DFT results

Compound; Space group; Case; Method; Result; observed
GaAsSe; Pnma, no. 62; -; HSE06; computed Eg^dir 1.90 eV; -
YNb2O6; Pnma, no. 62; (201) surface; r2SCAN; work function Φ 2.86 eV; -
VNi5Si3; Pnma, no. 62; -; r2SCAN; "maximum on-site magnetic moment 1.58 μB; Js 0.00 T; Fermi-level spin polarization magnitude 0.00 %; energy by which FM order is favored over the best competing order -12 meV per magnetic atom"; -
Fe6CoRh5; Immm; (100) surface; r2SCAN; work function Φ 4.79 eV; -
MgBe2H6; P21/c, no. 14; -; r2SCAN; formation energy per atom -0.14 eV atom⁻¹; -
HgCd3Te4; P-43m; -; r2SCAN+rVV10; net magnetization 0.00 Bohr magnetons per atom; -
MoSe3; C2, no. 5; -; r2SCAN+rVV10; volume per atom 23.8 Å³/atom; -
K18BiP5; Cm, no. 8; -; HSE06; computed band gap 0.71 eV; -
Si2Sb3; P-3m1, no. 164; -; r2SCAN+rVV10; volume per atom 27.0 Å³/atom; -
LuCuTe2; R-3m, no. 166; -; r2SCAN+rVV10; bulk modulus B0 62 GPa; -
Zn3AuInO5; P3m1, no. 156; -; HSE06; "computed Eg^dir 2.28 eV; computed fundamental gap including spin–orbit effects 1.05 eV"; -
Cu3Nb2O8; P-1, no. 2; -; r2SCAN+U; "ρ 5.59 g/cm^3; formation energy with respect to competing phases 16 meV/atom"; -
NaIn3; Pm-3m, no. 221; (100) surface; r2SCAN; surface energy σ 0.43 J m-2; -
Mn2AlO2F3; P21; -; r2SCAN+U; "maximum on-site magnetic moment 4.26 μB; Js 0.00 T; energy by which FM order is favored over the best competing order -18 meV per magnetic atom"; -
Y6O8(O2); C2/m; -; r2SCAN; "ρ 5.43 g/cm^3; cohesive energy Ec 6.91 eV atom⁻¹"; -
Nb4SiC2; Cmcm, no. 63; -; r2SCAN+DMFT at 600 K with a fixed double counting, paramagnetic; "band gap of the paramagnetic state from DMFT 0.0 eV; DMFT mass enhancement 1.07; DMFT electronic specific heat coefficient per formula unit 6.0 mJ/(mol K²); maximum DMFT instantaneous local moment √⟨m_z²⟩ 1.68 μB; largest persistent on-site moment along one axis in the paramagnetic DMFT solution 0.08 μB"; -
KMo3Si2O9; Ama2; -; r2SCAN; "ρ 4.55 g/cm^3; formation energy with respect to competing phases 72 meV/atom; cohesive energy Ec 5.84 eV atom⁻¹"; -
IrZn2Sb; R-3m, no. 166; -; r2SCAN+rVV10; volume per atom 18.2 Å³/atom; -
Ni3In2Bi5; P2/m; -; r2SCAN+rVV10; formation energy per atom -0.06 eV atom⁻¹; -
RuV2O6; Pbcn, no. 60; -; r2SCAN+U; volume per atom 10.0 Å³/atom; -
VO2; Pbca; -; r2SCAN+U; volume per atom 10.3 Å³/atom; VO2 (P21/c): volume 9.79 Å³/atom (diffraction)
ordered CsAgHg0.5Zn0.5As; C2/m, no. 12; -; r2SCAN+rVV10; "ρ 5.78 g/cm^3; cohesive energy Ec 2.37 eV atom⁻¹"; -
V3Se4S2; P-6m2, no. 187; -; r2SCAN+rVV10; volume per atom 20.1 Å³/atom; -
HfMo; Pm-3m, no. 221; -; r2SCAN; volume per atom 18.1 Å³/atom; -